Simulation summary

| Compound | Space group | Case | lab value | Method | Remark | Result |
|---|---|---|---|---|---|---|
| RuSeS | P213 | - | - | DFT-r2SCAN | - | mean longitudinal polar phonon 41 meV |
| Sr2Zn2O2TeS | P3m1 | electrons | - | HSE06+SOC | - | Seebeck coefficient at 900 K (doping 1e+18 per cm³) -494 μV/K; Seebeck coefficient at 900 K (doping 1e+19 per cm³) -299 μV/K; Seebeck coefficient at 900 K (doping 1e+20 per cm³) -123 μV/K |
| AlLa3S6 | Cmc21 | Al 2p3/2 core electrons | - | DFT-HSE06 | - | binding energy from the valence band top 72.53 eV |
| BaCuErSe3 | Cmcm | - | - | DFT-r2SCAN | - | band edge's slope at 300 K (conduction edge at a fixed lattice) -0.12 meV/K; band edge's zero point shift (conduction edge at a fixed lattice) -39 meV; band edge's shift at 300 K (conduction edge at a fixed lattice) -63 meV |
| AgAlGeSe4 | I-4 | conduction-band electrons | - | HSE06+SOC | - | Seebeck coefficient at 900 K (doping 1e+18 per cm³) -622 μV/K; Seebeck coefficient at 900 K (doping 1e+19 per cm³) -425 μV/K; Seebeck coefficient at 900 K (doping 1e+20 per cm³) -240 μV/K; Seebeck coefficient at 900 K (doping 1e+21 per cm³) -107 μV/K |
| NaPSn | P63mc | - | - | DFT-r2SCAN | - | refractive indices for light polarised (across c) 3.189; refractive indices for light polarised (along c) 2.581 |
| Cs4Cu3F10 | C2 | temp. 300 K | - | DFT-r2SCAN | - | lattice thermal conductivity 0.75 W/(m K); isotopically pure lattice thermal conductivity 0.75 W/(m K); lattice thermal conductivity in 100 nm grains 0.66 W/(m K); lattice thermal diffusivity 0.37 mm²/s; isochoric heat capacity 2.05 MJ/(m³ K); heat capacity weighted anharmonic linewidth percent of frequency 6.4 |
| Li4O5U | I4/m | - | formation enthalpy -2639.4 kJ/mol (298.15 K, solution calorimetry) | DFT-r2SCAN | - | energy above hull 0.0 meV/atom; cohesive energy 5.31 eV/atom; density 5.78 g/cm³; formation energy with spin-orbit coupling -2.736 eV/atom |
| FeSi-type OsSi | - | temp. 300 K | - | DFT-r2SCAN | - | median free path (heat carriers) 50 nm; median speed (heat carriers) 2.5 km/s; median lifetime (heat carriers) 19 ps |
| Ba2CoO5Y | P21/c | - | - | r2SCAN+U and HSE06 | - | strongest infrared line 607 cm-1; strongest infrared line's intensity 1078 km/mol; total infrared intensity 7734 km/mol; highest polar longitudinal frequency 708 cm-1 |
| NiTiY | P4/nmm | - | - | DFT-r2SCAN | - | resistivity at 300 K (a) 45 μΩ cm; resistivity at 300 K (c) 61 μΩ cm |
| gamma-GeSe | P63mc | at 300 K | GeSe (P63mc): thermal conductivity 2.3 W/(m K) (single crystal, doped, in the basal plane, 295 K, less the electrons' part, optothermal Raman) | r2SCAN+rVV10 | - | lattice thermal conductivity (a) 7.6 W/(m K); lattice thermal conductivity (b) 7.6 W/(m K); lattice thermal conductivity (c) 0.81 W/(m K) |
| B2Fe2O7Sr | R32 | - | - | r2SCAN+U | - | highest phonon frequency 1357 cm-1; highest longitudinal phonon frequency at gamma 1356 cm-1 |
| CuInMgTe3 | Cm | - | - | r2SCAN+SOC | The undoped crystal's own electrons and holes change the coefficient by 10 μV/K or more up to 10¹⁸ per cm³ at 900 K, and the second set's often at heavier doping and lower temperature too. Those values hang on the gap, and on giving electrons and holes the same relaxation time. r2SCAN usually makes a gap too narrow. HSE06 gives these bands a gap of 1.24 eV | undoped Seebeck coefficient (600 K) -387 μV/K; undoped Seebeck coefficient (900 K) -258 μV/K |
| chalcopyrite ZnSnP2 | I-42d | at 600 K | - | DFT-r2SCAN | - | lattice thermal conductivity 16 W/(m K); isotopically pure lattice thermal conductivity 17 W/(m K); lattice thermal conductivity in 100 nm grains 6.9 W/(m K); lattice thermal diffusivity 9.3 mm²/s; isochoric heat capacity 1.78 MJ/(m³ K); heat capacity weighted anharmonic linewidth percent of frequency 0.99 |
| FePS | P21/c | - | - | DFT-r2SCAN | - | highest polar longitudinal frequency 508 cm-1 |